r2SCAN+rVV10 run on Zn4Sb2S7 (#44) finished: formation energy = -0.65 eV per atom
PBEsol run on PdMg3Y2 (#123) finished: formation energy = -0.33 eV per atom
PBEsol run on iridium monophosphide (#14) finished: formation energy = -0.48 eV per atom
r2SCAN run on AlBe2AsSe2 (#31) finished: formation energy = -0.79 eV per atom
r2SCAN run on Al6MoTi (#123) finished: formation energy = -0.40 eV per atom
r2SCAN+rVV10 run on Sn2NaF5 (#2) finished: formation energy = -2.59 eV per atom
r2SCAN+rVV10 run on ZnNa2 (#62) finished: formation energy = 0.10 eV per atom
r2SCAN run on AlTiLi4B4 (#166) finished: formation energy = -0.42 eV per atom
r2SCAN+rVV10 run on CsHgSb (P63/mmc) finished: formation energy = -0.48 eV per atom
r2SCAN+rVV10 run on VCu2LiS4 (#111) finished: formation energy = -0.88 eV per atom
r2SCAN run on Mo2BaN4 (#182) finished: formation energy = -0.72 eV per atom
r2SCAN run on CuSi4P3 (#38) finished: formation energy = -0.18 eV per atom
r2SCAN+rVV10 run on AgZn2GaTe4 (I-4) finished: formation energy = -0.40 eV per atom
r2SCAN run on W3NbTi2O7 (#99) finished: formation energy = -1.98 eV per atom
r2SCAN+rVV10 run on SrS4O13 (#15) finished: formation energy = -1.62 eV per atom
HSE06 run on ordered K0.5Na0.5BO2 (#5) finished: formation energy = -2.33 eV per atom
r2SCAN+D4 run on Bi3Pt2Rh (#156), treated as non-magnetic finished: formation energy = -0.11 eV per atom
r2SCAN run on Na2ZrO6 (#157) finished: formation energy = -1.56 eV per atom
PBEsol run on ZrNb6 (I4/mmm) finished: formation energy = 0.03 eV per atom
r2SCAN run on CuK4O2I (#65) finished: formation energy = -1.24 eV per atom
r2SCAN run on CaTaO3(OH) (Pc) finished: formation energy = -2.83 eV per atom
r2SCAN+rVV10 run on PbCaSb2Br4 (#11) finished: formation energy = -1.21 eV per atom
r2SCAN run on bromine pentafluoride (#79) finished: formation energy = -0.98 eV per atom
r2SCAN run on HfSrCs2O4 (#7) finished: formation energy = -2.71 eV per atom
r2SCAN run on CuZrGe (#194) finished: formation energy = -0.59 eV per atom
optB86b-vdW run on barium iodate (#146) finished: formation energy = -1.10 eV per atom; vs experiment: Ba(IO3)2 (C2/c): formation enthalpy = -1027 kJ/mol, or -1.183 eV/atom (compiled standard thermochemical table)
r2SCAN run on MoHg2Te2O8 (#2) finished: formation energy = -1.20 eV per atom
r2SCAN run on AlRbSi (#129) finished: formation energy = -0.12 eV per atom
r2SCAN+rVV10 run on CuAl2Ge2As5 (C2) finished: formation energy = -0.25 eV per atom
r2SCAN run on GaH6P3O6 (#148) finished: formation energy = -1.25 eV per atom
r2SCAN run on BaCO3 (P63mc) finished: formation energy = -2.43 eV per atom; vs experiment: BaCO3 (witherite, Pnma): formation enthalpy = -1216.3 kJ/mol (298 K)
r2SCAN+rVV10 run on BiCs3O4 (#59) finished: formation energy = -1.44 eV per atom